orthorhombic ordered GeS₀.₇₅Se₀.₂₅ in Imm2, #44 was studied in rev-vdW-DF2, where its formation energy equals -0.32 eV/atom.
cubic CLi in Fm3̄m, #225 was studied in PET-OMat-S (machine-learned potential), where its formation energy equals 1.88 eV/atom. In experiments on CLi (Immm), the formation enthalpy is -0.154 eV per atom (give or take 0.022, at 298 K, from the heat of hydrolysis).